{"formula": "MgBeZn4S6", "sg": "Cm", "case": "+2% uniaxial strain along [100]", "xc": "DFT-r2SCAN", "volume [Å³ per atom]": 19}
{"formula": "La4SbP2Se", "sg": "P2/m", "xc": "DFT-r2SCAN", "volume [Å³ per atom]": 30}
{"formula": "In4BNP4", "sg": "R3m", "case": "-3.6% uniaxial strain along [0001]", "xc": "PET-OMat-S+D3(BJ) (machine-learned potential)", "volume [Å³ per atom]": 20}
{"formula": "ZrIrNiSn", "sg": "R3m", "case": "-2.4% uniaxial strain along [11-20]", "xc": "DFT-PBEsol", "volume [Å³ per atom]": 16}
{"formula": "Pt2Pd2Fe5", "sg": "C2/m", "xc": "MACE-MPA-0 (machine-learned potential)", "volume [Å³ per atom]": 14}
{"formula": "YNiIn", "sg": "P-62m", "case": "+3% biaxial strain in the (10-10) plane", "xc": "SevenNet-l3i5 (machine-learned potential)", "volume [Å³ per atom]": 21}
{"formula": "YRh2B2C", "sg": "I4/mmm", "case": "at 5 GPa", "xc": "PET-OMat-S (machine-learned potential)", "volume [Å³ per atom]": 12}
{"formula": "Ba2HgS3", "sg": "Pnma", "xc": "DFT-r2SCAN", "volume [Å³ per atom]": 29}
{"formula": "HfSeBr2", "sg": "R3m", "xc": "DFT-PBEsol", "remark": "doubtful: it relaxed to a cell whose proportions differ from the given one's by over 8%", "volume [Å³ per atom]": 29}
{"formula": "SnGe3C", "sg": "Imm2", "xc": "DFT-r2SCAN", "volume [Å³ per atom]": 19}
{"formula": "Ir2P5O12", "sg": "C2/m", "xc": "SevenNet-0 (machine-learned potential)", "volume [Å³ per atom]": 15}
{"formula": "Ga4S2Se3Te", "sg": "Pm", "xc": "r2SCAN+D3(BJ)", "volume [Å³ per atom]": 23}
{"formula": "RbLaO2", "sg": "R-3m", "xc": "CHGNet 0.3.0 (machine-learned potential)", "volume [Å³ per atom]": 20, "lab value": "volume 19.82 Å³/atom (diffraction)"}
{"formula": "Sn6Ge5Si", "sg": "P3m1", "case": "-2.4% biaxial strain in the (0001) plane", "xc": "SevenNet-l3i5 (machine-learned potential)", "volume [Å³ per atom]": 29}
{"formula": "Ag2Ta2Se5S", "sg": "Cm", "case": "+2% uniaxial strain along [010]", "xc": "DFT-r2SCAN", "volume [Å³ per atom]": 21}
{"formula": "MgSb2O6", "sg": "C2/m", "xc": "DFT-r2SCAN", "volume [Å³ per atom]": 12, "lab value": "MgSb2O6 (P42/mnm): volume 10.97 Å³/atom (diffraction)"}